DFT results

We ran r2SCAN+rVV10 on 3R-copper aluminum oxide and found that its electron density-of-states effective mass is 0.88 mₑ, its hole DOS mass is 17.41 mₑ, its minimum CB to CB+1 separation ΔE$_{min}$ around the CBM is 4.41 eV, its electron effective mass in the lightest direction is 0.40 mₑ, its electron effective mass in the heaviest direction is 1.37 mₑ and its energy of the lowest opposite-spin conduction state above the conduction band minimum is 0.00 eV. When Sn$_{3}$Ni$_{12}$Nb in P4/mmm is calculated with DFT (r2SCAN), the bulk modulus B is 196 GPa. We ran a hybrid's calculation of manganese's light (HSE06 ΔSCF on r2SCAN+U's structure, scaled to measurement) on Mg$_{2}$PO$_{4}$Cl in Pna2$_{1}$ and found that its emission energy E$_{em}$ of Mn²⁺ is 2.051 eV. We ran DFT (r2SCAN) on the ZnNi$_{6}$Ti (011) surface in Cmmm and found that its work function is 4.76 eV.